Simulation summary

RuB₂ (R-3m) | vdW-DF3-opt2 | ΔH_f -0.2 eV per atom
SnRh₂NiCu₄O₈ (P2/m) | r2SCAN+U | volume per atom 12 Å3/atom
NiLiPO₄ (Imma) | r2SCAN+U | maximum local magnetic moment 1.71 μ_B | magnetic polarization J 0.00 T | energy change from FM to the most stable non-FM ordering -10 meV per magnetic atom [observed: NiLiPO4 (Pnma): ordered moment = 2.2 μB (for Ni, give or take 0.2, at 5 K, by neutron diffraction, on a single crystal)]
FeTi2TaO8 (Cmmm) | PBEsol+U, on the structure from r2SCAN+U, of the electrons alone, at long wavelengths | index of refraction (n) 2.712 | n_max − n_min 0.206
Li2Pd5In2 (P4/mmm), spin-orbit: if heavy | phonons alone in r2SCAN, at 300 K | resistivity due to phonon scattering at 300 K, calculated with the r2SCAN functional and any correction for spin-orbit interaction 10.95 uOhm cm | r2SCAN electron mean free path at 300 K, including any spin-orbit correction 15.8 nm
GaInTi₄HfC₃ (R3m), (01-12)-oriented surface | DFT (r2SCAN) | surface energy σ 2.0 J/m2
ThGd₂CaAs₄ (I4/mmm), (100)-oriented surface | DFT (r2SCAN) | valence band maximum below the vacuum level 4.1 eV
Be₂ZnSe₃ (R3m), temperature: 300, grain: 20 | Boltzmann equation in r2SCAN+rVV10 | orientation-averaged phonon thermal conductivity at 300 K from r²SCAN Boltzmann transport calculations 24.47 W/(m·K) | lattice contribution to the thermal conductivity along the least conducting axis at 300 K, calculated by solving the BTE with the r²SCAN functional 17.21 W/(m·K) | lattice thermal conductivity anisotropy ratio κ_max/κ_min at 300 K (BTE, r2SCAN) 1.63 | r2SCAN BTE mode-averaged phonon linewidth normalized by frequency at 300 K 0.58 % | coherence fraction κ_C/(κ_P + κ_C) at 300 K from r2SCAN BTE calculations 0.20 % | orientationally averaged lattice contribution to the thermal conductivity for a crystallite size of 20 nm at 300 K (vdW-corrected r2SCAN) 5.3 W/(m·K)
Sn₂Ba₆NBr (P2₁/c) | hybrid DFT (HSE06) | calculated VBM–CBM gap 1.0 eV
AlAuTe₂ (Ibam), temperature: 300 | Boltzmann equation in PET-MAD, on a structure that the potential relaxed and DFT didn't | average lattice thermal conductivity at 300 K from the Boltzmann transport equation with a machine-learned potential 1.18 W/(m·K) | MLIP-BTE lattice thermal conductivity κ_L in the best-conducting direction at 300 K 1.80 W/(m·K) | phonon thermal conductivity κ_ph in the direction where it is lowest, from the Boltzmann equation with an ML potential at 300 K 0.34 W/(m·K) | lattice thermal conductivity anisotropy ratio κ_max/κ_min at 300 K (BTE, machine-learned potential) 5.28 | direction-averaged LTC in the isotopically pure limit at 300 K (MLP-based phonon BTE) 1.19 W/(m·K) | average fractional linewidth Γ/ω at T = 300 K from the phonon BTE with an ML potential 6.24 %
TaVO4 (Cmmm) | r2SCANh | calculated VBM–CBM gap 1.8 eV
AuPd₂Sc₃SiSb₂ (Imm2) | DFT-PBEsol | volume per atom 20 Å3/atom
Ti₂GdNaO₆ (Cmcm) | r2SCAN, with HSE06's ε∞ | highest Γ-point phonon frequency including LO–TO splitting 832 cm-1
ScCu₂KB₂S₆ (P-3) | hybrid DFT (HSE06) | volume per atom 22 Å3/atom
PbTe₃ (P4/mmm), (210)-oriented surface | r2SCAN+rVV10 | surface energy σ 0.4 J/m2
Rh6Sn5Bi (P31m) | DFT (r2SCAN) | r2SCAN square-wire resistivity ρ (w = 8 nm, T = 300 K) 13.6 uOhm cm
ordered Hg₀.₅Zn₀.₅SiAs₁.₅P₀.₅ (P1), start: r²SCAN | G₀W₀@r2SCAN | G0W0-corrected r2SCAN minimum direct band gap 1.83 eV | offset of the smallest direct gap above the band gap in G0W0 starting from r2SCAN 0.00 eV
HfBa₂KTe₅ (Cmcm) | r2SCAN+rVV10 | volume per atom 34 Å3/atom
ZnMgBaP₂ (P3m1) | r2SCANh | volume per atom 24 Å3/atom
Pd₅Mg₅Sb (Pmm2) | r2SCAN+rVV10 | shear modulus 29 GPa | Young's modulus 79 GPa
Sc₄Se₃S₂ (R-3m), (0001)-oriented surface | r2SCAN+rVV10 | workfunction 5.4 eV
YLaCS (R3m) | hybrid DFT (HSE06) | signed distance to the hull of all other phases (positive above) 55 meV/atom
In₈Au₅Cs₂ (P-3m1), spin-orbit: if heavy | the Boltzmann equation for a metal (r2SCAN, scaled by Ziman's formula, with PBEsol's spin-orbit correction) | phonon-limited resistivity at 77 K from the Ziman formula (r2SCAN, including any spin-orbit correction) 8.31 uOhm cm
HgAs (P-3m1) | r2SCAN+rVV10 | volume per atom 27 Å3/atom
BeNa₆O₄ (P6₃mc) | DFT (r2SCAN) | optical dielectric constant 2.83 | lowest Γ-point optical vibrational wavenumber 150 cm-1 | highest Γ-point phonon frequency including LO–TO splitting 718 cm-1 | mean wavenumber of the polar vibrational modes 289 cm-1
GaPtLi (P-3m1), (11-20)-oriented surface | DFT-PBEsol | surface energy σ 1.2 J/m2
Nb₃TeI₃Cl₄ (P3m1) | DD-r2SCANH with spin-orbit coupling | calculated VBM–CBM gap 1.6 eV
Au₄MgCa (F-43m) | DFT (r2SCAN) | width of the spectral range with hyperbolic behavior 0.00 eV | CIELAB chroma C*_ab 14 | lightness index L* 83 | CIELAB a* -7 | CIELAB yellow-blue coordinate b* 12 | lowest principal plasma energy 5.30 eV
HgAs₂ (P4₃2₁2) | strained cells' stresses (r2SCAN) | longitudinal elastic modulus (AMSET input) 41 GPa
AlMgLiO₃ (Imm2) | DFT (r2SCAN) | volume per atom 8 Å3/atom
Ta₃Sc₂CoBa₆O₁₈ (P-6m2) | r2SCAN+rVV10 | volumetric mass density 7.27 g/cc | signed distance to the hull of all other phases (positive above) 23 meV/atom | cohesion energy 6.76 eV per atom
Al₁₅Co₁₇ (P4/mmm) | DFT (r2SCAN) | volumetric mass density 6.44 g/cc | signed distance to the hull of all other phases (positive above) 11 meV/atom | cohesion energy 4.69 eV per atom | N(E_F) 0.34 per eV per atom